When SnGe3Si (R3m) is calculated with PBE, the volume is 26 Å³/atom.

When Ga3PAsSb (Imm2) (+1% isotropic strain within the (001) plane) is calculated with PBEsol, the volume is 24 Å³/atom.

When TaSbO5 (Cmmm) is calculated with r2SCAN, the volume is 18 Å³/atom.

We ran PET-OMAD-S (machine-learned potential) on Al3Ga3Zr2 (I-4m2) and found that its volume is 17 Å³/atom.

Experiment gives ScN (Fm-3m) a volume of 10.94 Å³/atom (diffraction). When rock-salt ScN (Fm-3m) is calculated with PBEsol, the volume is 11 Å³/atom.

Measurements on SnSb (Fm-3m) find a volume of 28.79 Å³/atom (diffraction). When NaCl-type tin antimonide is calculated with r2SCAN+rVV10, the volume is 29 Å³/atom.

We ran PBE on Nb4AsP3 (C2) (under uniaxial strain of +1.2% in the [010] direction) and found that its volume is 17 Å³/atom.

We ran PBEsol on Rb2SeCl3I3 (R3m) (at 2 GPa) and found that its volume is 31 Å³/atom.

When TaOS (Cmmm) (at 8 GPa) is calculated with PBE, the volume is 15 Å³/atom.

When unstrained Na3CoO3 (P-1) is measured, the volume is 13.78 Å³/atom (diffraction). We ran PBE on Na3CoO3 (I-43m) (-2.25% uniaxial strain along [001]) and found that its volume is 16 Å³/atom.

When ZrW2TiSi4 (Pmm2) (at 4 GPa) is calculated with PET-OMat-S (machine-learned potential), the volume is 15 Å³/atom.

Experiment gives CdTe (F-43m) a volume of 34.01 Å³/atom (diffraction). When cinnabar-type cadmium telluride is calculated with MACE-MPA-0+D3(BJ) (machine-learned potential), the volume is 31 Å³/atom.